Calculated properties

| compound | space group | system | theory | result | measured |
|---|---|---|---|---|---|
| ZrGeO4 | I-4m2 | -1.5% biaxial strain in the (110) plane | SevenNet-0 (machine-learned potential) | strain-induced change in total energy 3.670 meV per atom; mean in-plane stress (negative in compression) -3.024 GPa | - |
| orthorhombic Cs₂Pb₂Br₅I | Cmmm, No. 65 | biaxially strained by +0.8% in the (010) plane | DFT (PBEsol) | unit-cell parameter a 11.86 Å; b 12.17 Å; cell parameter along the c axis 5.896 Å; ρ 4.710 g/cm^3; mean NN distance 3.146 Å; d_min(I–first shell) 3.125 Å | - |
| zinc blende ZnSe | F-43m, No. 216 | - | Stillinger-Weber (force field) | cell volume per atom 22.8 Å3/atom | volume 22.76 Å³/atom (diffraction) |
| trigonal Hf₃SSe₅ | P3m1, No. 156 | P = 2 GPa | GW (G₀W₀@PBE) | calculated energy gap 0.65 eV | - |